θ-Fe₄Al₁₃ [C2/m, #12] by B3LYP → spin magnetic moment μS on the iron atom 1.77 μB
AgGaTe2 [I-42d], on the r2SCAN+rVV10 structure by r2SCAN+rVV10 with independent particles and HSE06's gap (remark: at long wavelengths) → optical refractive index 3.04, birefringence Δn 0.00355 [expt.: refractive index = 3 (infrared refractive index), size of the birefringence = 0.017 (at 15000 nm)]
LuNiSi₃ [Cmmm, #65] by revPBE+D3 → cell volume per atom 15.1 Å³ per atom
NaCl-type YbP by HSEsol → formation enthalpy -1.20 eV/atom